DFT results

trigonal Mo₂Se₃Te (P3m1), neutral tellurium vacancy, 24-atom cell, chemical potentials of the pure elements / r²SCAN+rVV10 (remark: doubtful: it includes the strain energy of another functional's geometry) / formation enthalpy: 2.19 eV
monoclinic ZnCdBi₄O₁₂ (Pm) / PBE / V/N: 14.5 Å^3/atom
TaNbS2Se2 (P3m1), As substituting for S (next to 3 Nb), 25% As / optB88-vdW / electronic DOS in a window of about ±0.4 eV centered on the Fermi energy: 0.758 states/eV per atom
Cr2Tl (I4/mmm), neutral Tl vacancy, 27-atom cell, Tl-rich / r2SCAN / formation enthalpy: 0.42 eV
monoclinic NbW₂ZrSi₄ (Pm) / PBEsol / electronic DOS in a window of about ±0.4 eV centered on the Fermi energy: 0.534 states/eV per atom
hexagonal HfZrN₂ (P6̄m2), selenium incorporated on the nitrogen sublattice, 12.5% Se doping / PBEsol / electronic DOS in a window of about ±0.4 eV centered on the Fermi energy: 0.288 states/eV per atom
tetragonal HfTaC₂ (P4/mmm), neutral carbon vacancy (next to 2 Hf and 4 Ta), supercell size: 32 atoms / PBEsol / mean radial displacement of the defect's first coordination shell (positive outward): 0.101 angstrom / maximum displacement of a host atom from its unrelaxed position: 0.131 angstrom
orthorhombic TaNiSi₂ (Pmn2₁), (100) face, 6.1 Å thick film / r2SCAN (remark: doubtful: it includes the strain energy of another functional's geometry) / surface energy: 1.28 J m-2
L12 trinickel silicide, (111) face, 10.0 Å thick film / RPBE / electronic DOS in a window of about ±0.2 eV centered on the Fermi energy: 0.940 states/eV per atom
spinel cadmium gallate (Fd3̄m) / r²SCAN+rVV10 / calculated largest gap near EF: 2.307 eV / calculated HOMO-LUMO energy gap ΔEHL: 2.307 eV; vs measured: band gap = 3.5 eV (powder, diffuse reflectance)
monoclinic Sc₃InN₄ (C2/m) / PBEsol / average electron effective mass: 0.36 m₀
AlGaF6 (R-3) / PBE0 (remark: doubtful: it includes the strain energy of another functional's geometry) / alloy formation enthalpy from the R3̄c parent compounds GaF₃ and AlF₃: 3.565 meV/atom
ZrTiO₄ (zirconium titanate), (001) film, thickness ≈ 8 Å, indexed as {001} in the underlying tetragonal cell, S substituted for the outermost O / HSE06 / calculated electronic band gap: 2.50 eV
monoclinic Ga₂AlPAs₂ (Pm), neutral antisite arsenic on the gallium sublattice (site 3 of 4), 24-atom cell, chemical potentials of the pure elements / PBEsol / formation enthalpy: 2.09 eV
orthorhombic Sb₂Se₃ (antimony selenide) (Pnma), sheet, 1 monolayer / PBE+D3(BJ) / E_vac − E_VBM: 5.16 eV; vs measured: Sb2Se3 (orthorhombic, Pbnm setting, Pnma): ionisation energy = 5.13 eV ((100) face, XPS valence band edge and secondary electron cut-off)
tetragonal Ba₄HfSnPb₂O₁₂ (I4/mmm) / MACE-MPA-0+D3(BJ) (machine-learned potential) / E_f: -2.48 eV per atom
orthorhombic Mg₂SnO₄ (magnesium orthostannate) (Pbam) / HSE06@PBE / calculated lowest direct band-gap energy E_dir: 4.659 eV
monoclinic TaW₆ (C2/m), (001) face, 21.0 Å thick film / PBEsol / electronic DOS in a window of about ±0.2 eV centered on the Fermi energy: 0.495 states/eV per atom
fergusonite LaNbO4 (C2/c), (010) surface, 5.7 Å film / PBEsol / CBM depth below vacuum: 2.61 eV
trigonal HgZn₂Te₃ (P3m1) / PBEsol / bulk modulus K: 47 GPa
monoclinic FeTi₂S₄ (C2/m) / PBEsol / electronic DOS in a window of about ±0.2 eV centered on the Fermi energy: 0.517 states/eV per atom
orthorhombic CdB₄Sn (Pmmm) / r²SCAN+D3(BJ) / electronic DOS in a window of about ±0.4 eV centered on the Fermi energy: 0.242 states/eV per atom
monoclinic Al₅GaP₂As₄ (Cm) / PET-OMat-S (machine-learned potential) / isotropic aggregate VP: 6.028 km s⁻¹ / transverse elastic wave velocity in the polycrystal: 3.466 km s⁻¹ / elastic Debye temperature θD: 405.2 K
tetragonal LiAlO₂ (lithium aluminate) (P4₁2₁2), (001) face, 7.8 Å thick film / PBE0@PBE / E_vac − E_VBM: 8.02 eV